{"formula": "K3P (potassium phosphide)", "sg": "P6_3/mmc", "case": "constrained to the K3As lattice", "xc": "PBE", "remark": "doubtful: the gap is so narrow that the bands may be crossed or inverted", "computed minimum vertical band gap [eV]": 0.162}
{"formula": "ordered Sn0.4Si0.6", "sg": "C2/m", "case": "shear strain of +3.6% between the [001] and [010] directions", "xc": "HSE06@PBE", "computed minimum vertical band gap [eV]": 0.760}
{"formula": "Pb3Sn2S5", "sg": "C2/m", "case": "shear strain of +3.38% between the [100] and [010] directions", "xc": "HSE06", "computed minimum vertical band gap [eV]": 0.352}
{"formula": "Cs3TaO8", "sg": "I-42m", "xc": "HSE06@PBE", "computed minimum vertical band gap [eV]": 5.565}
{"formula": "GaSe (gallium selenide)", "case": "free-standing 2D crystal, uniaxially strained in-plane by +3%, normal to a shortest lattice vector", "xc": "PBE", "computed minimum vertical band gap [eV]": 1.655}
{"formula": "wurtzite MgS", "sg": "P63mc", "case": "+0.8% biaxial strain in the (0001) plane", "xc": "PBE0@PBE", "computed minimum vertical band gap [eV]": 5.086}
{"formula": "NaMgAs", "sg": "P4/nmm", "xc": "GW (G₀W₀@PBE)", "computed minimum vertical band gap [eV]": 1.741}
{"formula": "HfTe2I2", "case": "free-standing 2D crystal", "xc": "r2SCAN", "computed minimum vertical band gap [eV]": 1.429}
{"formula": "CdCl2 (cadmium chloride)", "case": "free-standing 2D crystal", "xc": "PBE", "computed minimum vertical band gap [eV]": 3.889}
{"formula": "ordered Sc0.5Al0.5N", "sg": "P4/mmm", "xc": "GW (G₀W₀@PBE)", "computed minimum vertical band gap [eV]": 1.817}
{"formula": "ZrTiSi2O8", "sg": "Pm", "xc": "rSCAN", "computed minimum vertical band gap [eV]": 4.887}
{"formula": "cubic PbHfO3", "sg": "Pm-3m", "xc": "HSE06", "computed minimum vertical band gap [eV]": 3.531, "observed": "PbHfO3 (perovskite, Pbam): band gap = 3.4 eV (optical measurement)"}
{"formula": "ZrS2", "case": "sheet, +4% uniaxial strain along a shortest lattice vector, other dimensions held", "xc": "PBEsol", "computed minimum vertical band gap [eV]": 1.436}
{"formula": "In2B3N5", "sg": "Fmm2", "xc": "HSE06@PBE", "computed minimum vertical band gap [eV]": 3.696}
{"formula": "GaBPSb", "sg": "R3m", "xc": "HSE06@PBE", "computed minimum vertical band gap [eV]": 1.748}
{"formula": "AlB7N8", "sg": "P-6m2", "case": "1.5 GPa", "xc": "PBE+D3(BJ)", "computed minimum vertical band gap [eV]": 2.480}
{"formula": "ordered Ga0.5Al0.5N", "sg": "P3m1", "case": "ε_[0001] = +1%, uniaxial", "xc": "MS2", "computed minimum vertical band gap [eV]": 2.652}
{"formula": "GaP (gallium phosphide)", "xc": "HSE06", "computed minimum vertical band gap [eV]": 2.387, "observed": "smallest direct gap = 2.78 eV (298 K, at zone centre)"}
{"formula": "NaLaTi2O6 (sodium lanthanum titanate)", "sg": "P4/mmm", "case": "ε_[010] = +2.4%, uniaxial", "xc": "PBE", "computed minimum vertical band gap [eV]": 2.183}
{"formula": "ordered Mg0.75Zn0.25O", "sg": "P-43m", "xc": "PBE+D3(BJ)", "computed minimum vertical band gap [eV]": 2.577}
{"formula": "Cs2S3 (dicesium trisulfide)", "sg": "Cmc2_1", "case": "ε_biax = +1% in the (010) plane", "xc": "HSE06", "computed minimum vertical band gap [eV]": 2.444}
{"formula": "InSbSe2Te", "sg": "R3m", "case": "ε_biax = -1% in the (0001) plane", "xc": "GW (G₀W₀@PBE)", "remark": "doubtful: the step to a band edge, which was taken from another method's bands, may not hold here", "computed minimum vertical band gap [eV]": 0.473}
{"formula": "Na2CuClBr2", "sg": "P3m1", "case": "constrained to the Ag2CuClBr2 lattice", "xc": "HSE06", "computed minimum vertical band gap [eV]": 3.355}
{"formula": "ordered Ge0.5Si0.5O2", "sg": "I4_1md", "case": "constrained to the SnSiO4 lattice", "xc": "HSE06@PBE", "computed minimum vertical band gap [eV]": 2.526}
{"formula": "GeSi2N4", "sg": "R3m", "case": "10 GPa", "xc": "PW91", "computed minimum vertical band gap [eV]": 2.961}
{"formula": "cubic rubidium sulfide", "case": "2 GPa", "xc": "PBE+D3(BJ)", "computed minimum vertical band gap [eV]": 2.809}
{"formula": "PbZrO3 (lead zirconate)", "sg": "Amm2", "xc": "PBEsol", "computed minimum vertical band gap [eV]": 2.838}
{"formula": "GaVS4", "sg": "Cmcm", "case": "ε_biax = +1.6% in the (001) plane", "xc": "GW (G₀W₀@PBE)", "computed minimum vertical band gap [eV]": 1.279}
{"formula": "tetragonal BaTiO3", "sg": "P4mm", "case": "at 2 GPa", "xc": "GW (G₀W₀@PBE)", "computed minimum vertical band gap [eV]": 3.651, "observed": "BaTiO3 (tetragonal, P4mm) at ambient pressure: smallest direct gap = 3.05 eV (single crystal, 298 K, from k^2 extrapolation, optical absorption edge)"}
{"formula": "Bi2Se2Te", "case": "free-standing 2D crystal, under an in-plane biaxial strain of +0.8%", "xc": "RPBE+D3", "computed minimum vertical band gap [eV]": 1.302}
{"formula": "ordered Si0.5Ge2.5N4", "sg": "Pm", "xc": "PBE", "computed minimum vertical band gap [eV]": 2.156}
{"formula": "2H-Si0.5Ge0.5", "xc": "GW (G₀W₀@PBE)", "computed minimum vertical band gap [eV]": 0.943}